Simulation summary

ordered Si0.5Ge0.5 [#51] (ε_biax = -0.5% in the (001) plane) was studied in GW (G₀W₀@PBE), where its calculated direct band gap equals 1.092 eV.

Sn2AuAg [#164] was studied in PBEsol, where its formation energy per atom equals -0.13 eV atom⁻¹.

w-BN [#186] (ε_biax = -1.2% in the (10-10) plane) was studied in PBEsol, where its isotropic shear modulus μ (Hill approximation) equals 404.7 GPa, its E_Hill equals 917.5 GPa, its strain energy equals 5.722 meV atom⁻¹, its mean biaxial stress (tension positive) equals -13.15 GPa and its νH equals 0.134. Experimentally, unstrained BN (cubic, F-43m) has a shear modulus of 409 GPa and a Poisson's ratio of 0.15. Experimentally, unstrained BN (α, P63/mmc) has a Young's modulus of 33.73 GPa (ceramic, 298 K, hot-pressed, perpendicular to pressing direction).

hcp La (-2.25% equibiaxial strain in (10-10), other strain components zero) was studied in PBEsol (remark: doubtful), where its mean Fermi speed equals 3.544 10⁵ m/s.

Within PBEsol, AlRu2Ti [#123] is found to have an a-axis lattice constant of 4.234 angstrom, a c-axis lattice parameter of 3.039 angstrom, a mass density of 8.440 g/cm3 and a mean nearest-neighbor separation of 2.606 angstrom.

B1 CaSe (at p = 4 GPa) was studied in PBE, where its calculated bandgap equals 1.80 eV. In experiments on CaSe (NaCl structure, Fm-3m) at ambient pressure, the band gap is 3.85 eV (2 K, indirect, X-Gamma).

Within r2SCAN, MoZrSi2 [#166] (in the unit cell of ZrTaSi2) is found to have a K0 of 121 GPa.

Within PBEsol, NbHfC2 [#164] (in the unit cell of TaNbC2) is found to have a mean nearest-neighbor separation of 2.253 angstrom and an average of the 6 shortest interatomic distances from the Hf site of 2.291 angstrom.

Within PET-OMat-S (machine-learned potential), AlNi [#123] (in the unit cell of NiCu) (remark: without LO-TO splitting) is found to have an ω_max(Γ) of 344 1/cm.

TiWN [#31] was studied in r2SCAN, where its polycrystalline longitudinal elastic wave velocity vl equals 6.539 km/s, its vt (polycrystal) equals 3.628 km/s and its θD^el equals 525.5 K.

Within r2SCAN, TiO2-B is found to have a cell volume per atom of 12.0 Å³ per atom. Experiment gives TiO2 (P42/mnm) a volume of 10.38 Å³/atom (diffraction).

LiF (at p = 6 GPa) was studied in r2SCAN, where its cell volume per atom equals 7.4 Å³ per atom. Experiment gives LiF (Fm-3m) at ambient pressure a volume of 8.17 Å³/atom (diffraction).

Within PET-OMAD-S (machine-learned potential), C15 Laves phase V2Ta (+3% equibiaxial strain in (001), other strain components zero) is found to have a strain energy of 29.73 meV atom⁻¹ and a mean biaxial stress (tension positive) of 10.48 GPa.

Mg2Ag2BiSb [P-4m2] was studied in PET-OMAD-S (machine-learned potential), where its K0 equals 59 GPa.

Within LDA, LiPN2 [I-42d] is found to have a calculated direct band gap of 4.444 eV.

K2CsP [#225] was studied in PET-MAD-S 1.6+D3(BJ) (machine-learned potential), where its isotropic shear modulus μ (Hill approximation) equals 8.54 GPa, its E_Hill equals 22.49 GPa, its elastic stiffness constant C11 equals 28.92 GPa, its elastic stiffness constant C12 equals 16.21 GPa, its elastic stiffness constant C44 equals 10.41 GPa and its νH equals 0.317.